tetragonal GeS2 (I-42d, No. 122), (110) surface plane, 7.9 Å thin film / HSE06@PBE / calculated E_gap 3.03 eV; vs experimental value: bulk GeS2 (amorphous): optical gap = 3.07 eV (298 K, Tauc gap)
intermetallic AgIn (C2/m, No. 12) / rev-vdW-DF2 / D(E) averaged from about 0.2 eV below to about 0.2 eV above EF 0.326 states/eV per atom
SnS2 (tin sulfide) (Fd-3m, No. 227), (001) surface plane, 10.6 Å thin film / BLYP+D3(BJ) / electron affinity (EA) 4.87 eV; vs experimental value: SnS2 (2H polytype, hexagonal layered, P-3m1): electron affinity = 4.16 eV (single crystal, (001) face, 300 K, IPES and XPS secondary electron cut-off)
PdTiMoS6 (Cm) / PBE+D3(BJ) / D(E) averaged from about 0.4 eV below to about 0.4 eV above EF 0.241 states/eV per atom
SnSi2Ge3 (P3m1, No. 156), neutral Sn on the Si site (Sn(Si)) (site 1 of 2), 24-site supercell, all Δμ = 0 relative to the elemental phases / PET-OMAD-S (machine-learned potential) / E_form 0.09 eV
ordered In0.5Ga0.5S (R3m, No. 160), freestanding sheet, 4-layer / r2SCAN+D4 (remark: doubtful) / electron affinity (EA) 5.31 eV
thortveitite-type In2Si2O7, (110) surface plane, 15.7 Å thin film / HSE06@PBE / E_vac − E_VBM 8.64 eV
B1 CsBr, (001) surface plane, 3.6 Å thin film / revPBE+D3(BJ) / calculated lowest direct band-gap energy E_dir 4.154 eV; vs experimental value: bulk CsBr (Pm-3m): band gap = 7.3 eV
W2Mo5 (C2/m) / GGA-PBE / D(E) averaged from about 0.4 eV below to about 0.4 eV above EF 0.591 states/eV per atom
AgHgTeI (Pmma, No. 51) / GGA-PBEsol / V/N 33.9 Å³ per atom
α-quartz GeO2, (0001) surface plane, 11.4 Å thin film / GGA-PBE / electron affinity (EA) 4.74 eV
Ge2SnN4 (Pm) / optB88-vdW (remark: doubtful) / directionally averaged hole effective mass (harmonic mean) 3.027 mₑ